DFT results

* ordered Hf$_{0.25}$Ti$_{0.75}$O$_2$ [Cmmm], under uniaxial strain of -1% in the [100] direction: DFT-PBE (remark: doubtful) average electron effective mass 1.08 m0
* CuGaSTe [I212121]: DFT-PBE formation enthalpy -0.37 eV/atom
* ordered HfW$_{0.5}$Mo$_{0.5}$N$_2$ [C2/m], under uniaxial strain of +2.4% in the [010] direction: DFT (r2SCAN) calculated bandgap 0.00 eV
* AgCuNiSn [Pmm2], under uniaxial strain of +3% in the [001] direction, other dimensions fixed: DFT-PBE average DOS within approximately ±0.2 eV of the Fermi level 0.439 states/eV per atom, energy relative to the unstrained structure 5.013 meV per atom, uniaxial normal stress (compression negative) 3.424 GPa
* K$_2$SeBr$_6$ [Fm$\bar{3}$m], ε$_{biax}$ = +2.25% in the (001) plane, all other strains zero: DFT-PBEsol average electron effective mass 0.34 m0
* Sr$_2$OCl$_2$ [Cmmm]: SevenNet-0+D3(BJ) (machine-learned potential) formation enthalpy -2.65 eV/atom
* AlH$_3$ [R$\bar{3}$c], at 1.5 GPa: DFT (r2SCAN) (remark: without LO-TO splitting) highest Γ-point phonon frequency 2083 cm⁻¹
* Mo2SSe2Te [P3m1], at 8 GPa: DFT-PBE (remark: doubtful: the gap is so narrow that the bands may be crossed or inverted) calculated bandgap 0.06 eV
* AlB$_5$Sb$_6$ [Amm2]: PBE+D3(BJ) formation enthalpy 0.92 eV/atom
* ordered SnS$_{0.75}$Se$_{1.25}$ [Cm], Cm chemical order, 50% hetero-pairs: DFT (LDA) (remark: doubtful: it includes the strain energy of another functional's geometry) E$_{rel}$ (reference: Cm ordering, 46% unlike pairs) 0.844 meV per atom
* MgCu$_5$O$_6$ [Cm]: MACE-MPA-0 (machine-learned potential) polycrystalline shear modulus in the Voigt-Reuss-Hill approximation 17.58 GPa, polycrystalline Young's modulus (Hill) 50.43 GPa
* Ni$_3$CuAl$_4$ [R$\bar{3}$m], +1% equibiaxial strain in (0001): EAM (force field) cell volume per atom 13.7 Å3/atom
* ordered In$_{0.5}$Al$_{1.5}$O$_3$ [Cm]: MACE-MPA-0 (machine-learned potential) B$_0$ 158 GPa
* MoSeTe [P$\bar{6}$m2]: DFT-PBE calculated minimum direct band gap 0.622 eV
* ordered NaCl$_{0.5}$I$_{0.5}$ [R$\bar{3}$m]: HSE06@PBE calculated bandgap 4.21 eV
* MnNiCo$_6$ [P4/mmm]: MACE-MPA-0 (machine-learned potential) c$_{44}$ 126.5 GPa, polycrystalline Poisson's ratio ν (Hill average) 0.267, polycrystalline longitudinal sound velocity 5.719 km/s, polycrystalline transverse sound velocity 3.226 km/s, θ$_D$^el 478.8 K
* Zr$_3$PtS$_8$ [R$\bar{3}$m]: DFT-PBE cell volume per atom 22.8 Å3/atom
* InSc2N3 [P-3m1], +1.6% biaxial strain in the (0001) plane: PBE+rVV10L cell volume per atom 12.2 Å3/atom
* ordered In$_{0.25}$Ga$_{0.25}$Al$_{0.5}$N [P$\bar{6}$m2], at 2 GPa: HSE06@PBE calculated minimum direct band gap 2.986 eV
* pyrite-type RuS$_2$, at 9 GPa: DFT (r2SCAN) softest optical mode frequency at q = 0 (negative if unstable) 186.8 cm⁻¹
* ordered InP$_{0.5}$Sb$_{0.5}$ [R3m], at the lattice parameters of In$_2$PAs: DFT-PBE total density of states (TDOS) at E$_F$ 0.029 states/eV per atom
* ordered W$_{0.75}$Mo$_{0.25}$Se$_2$ [Pmm2], at 1.5 GPa: GLLB-SC calculated minimum direct band gap 1.351 eV
* ordered InSb$_{0.25}$As$_{0.75}$ [P3m1]: PBE0 calculated minimum direct band gap 0.590 eV
* Cd$_3$SSe$_2$ [I4/mmm]: DFT-PBE cell volume per atom 23.1 Å3/atom
* cubic perovskite CaTiO$_3$: PET-MAD-S 1.6 (machine-learned potential) B$_0$ 188 GPa; vs experiment: CaTiO3 (Pnma): bulk modulus 167.1 GPa (polycrystal, pulse-echo ultrasonics)
* Fe$_4$N [Pm$\bar{3}$m], under uniaxial strain of +1% in the [001] direction, other dimensions fixed: DFT-PBEsol spin polarization near the Fermi level -35.83 %, largest atomic spin magnetic moment 2.945 Bohr magnetons, energy relative to the unstrained structure 1.188 meV per atom, uniaxial normal stress (compression negative) 2.653 GPa; vs experiment: unstrained Fe4N (Pm-3m): ordered moment 2 μB (for Fe, face-centre site)
* In2O3 [P-3m1]: LAK calculated bandgap 1.32 eV; vs experiment: In2O3 (cubic bixbyite, Ia-3): band gap 2.9 eV (indirect)
* hexagonal graphite (C), -1% equibiaxial strain in (0001): rev-vdW-DF2 lattice parameter a 2.441 angstrom, c 6.625 angstrom, volumetric mass density 2.334 g cm⁻³, mean NN distance 1.409 angstrom, minimum distance from C to its nearest neighbors 1.409 angstrom, distance from C to its farthest first-shell neighbor 1.409 angstrom; vs experiment: unstrained C (graphite 2H, P63/mmc): a = 2.464, c = 6.736 Å; unstrained C (graphite, P63/mmc): density 2267 kg/m³
* ordered Ba$_{0.5}$Sr$_{0.5}$ZrO$_3$ [P4/mmm], shear strain of +3.6% between the [100] and [001] directions: DFT (r2SCAN) (remark: doubtful: the result may have an error that comes from the set-up or the analysis) average electron effective mass 0.51 m0
* Ga$_6$AlP$_3$As$_4$ [R3m], under uniaxial strain of +3% in the [11$\bar{2}$0] direction: DFT-PBEsol average electron effective mass 0.17 m0
* ordered In$_{0.5}$Ga$_{0.5}$Se [I222]: SevenNet-0 (machine-learned potential) (remark: without LO-TO splitting) highest Γ-point phonon frequency 237 cm⁻¹
* Gd2PrCu2 [R-3]: PBE+U cell volume per atom 25.5 Å3/atom